DFT results

| formula | space group | system | method | remark | result | experiment |
|---|---|---|---|---|---|---|
| Mn2PI | P3m1 | - | DFT (LDA) | not the ground state | net spin moment 2.15 Bohr magnetons per atom | - |
| ordered AlAs0.5Sb0.5 | P-4m2 | - | DFT (PBE) | - | bulk modulus B 57 GPa | - |
| ordered In0.25Ga0.75P | Cm | +2.4% (100) biaxial strain | DFT (PBEsol) | - | mean atomic volume 22.1 Å^3/atom | - |
| Sn3HfS7Se | Pm | +1% [100] uniaxial strain | B3LYP | doubtful: the step to a band edge, which was taken from another method's bands, may not hold here | computed E_g 0.87 eV | - |
| FeSbO4 | Cmmm | +2.4% [010] uniaxial strain | DFT (r2SCAN) | - | net spin moment 0.00 Bohr magnetons per atom | - |
| ordered Cd0.5Zn0.5S0.5Se0.5 | R3m | - | Stillinger-Weber (force field) | - | G_VRH 37.59 GPa; Hill-averaged Young's modulus 95.15 GPa; C11 119.7 GPa; C12 41.06 GPa; C13 39.81 GPa; C33 128.6 GPa | - |
| HfTiSi4 | Amm2 | +1.5% uniaxial strain along [100] | revPBE | - | N(E) within ~0.2 eV of E_F 0.247 states/eV per atom; strain-induced change in total energy 2.460 meV/atom; σ (uniaxial, tension positive) 3.359 GPa | - |
| MnCoSb | I-4m2 | - | WC | not the ground state; doubtful: it includes the strain energy of another functional's geometry | ΔE_f 0.05 eV atom⁻¹ | - |
| ordered GeS0.5Se1.5 | - | 2D slab | DFT (PBEsol) | - | N(E) within ~0.2 eV of E_F 0.258 states/eV per atom | - |
| w-BN | P6_3mc | +0.8% (10-10) biaxial strain | PET-OMat-S (machine-learned potential) | - | mean atomic volume 6.1 Å^3/atom | unstrained BN (F-43m): volume = 5.91 Å³/atom (diffraction) |
| Ca2N | R-3m | pressure: 4.5 GPa | MS2 | - | N(E) within ~0.2 eV of E_F 0.330 states/eV per atom; average electron speed at the Fermi level 4.182 10⁵ m/s | - |
| In4GaAlSb6 | Pm | - | DFT (PBE) | - | mean atomic volume 34.3 Å^3/atom | - |
| NaLiIr2O4 | P2/m | -2.4% biaxial strain in the (010) plane | HSE06@PBE | - | computed E_g 2.91 eV | - |
| δ-TiH2 | Fm-3m | - | DFT (LDA) | - | lowest zone-centre optic mode frequency (negative when imaginary) 1193 cm^-1 | - |
| NiCu3 | R-3m | -1% biaxial strain in the (0001) plane | DFT (LDA) | - | N(E) within ~0.2 eV of E_F 0.475 states/eV per atom; average electron speed at the Fermi level 5.783 10⁵ m/s; strain-induced change in total energy 2.884 meV/atom; mean in-plane stress (negative in compression) -4.602 GPa | - |
| La2ScAlO6 | I4/m | +2% biaxial strain in the (001) plane | DFT (r2SCAN) | - | unit-cell edge length a 5.634 Å; length of lattice vector c 7.788 Å; D_calc 5.987 g/cc; average nearest-neighbor distance ⟨d_NN⟩ 2.043 Å; shortest La nearest-neighbour distance 2.493 Å; longest center-to-vertex distance in the La coordination polyhedron 2.819 Å | - |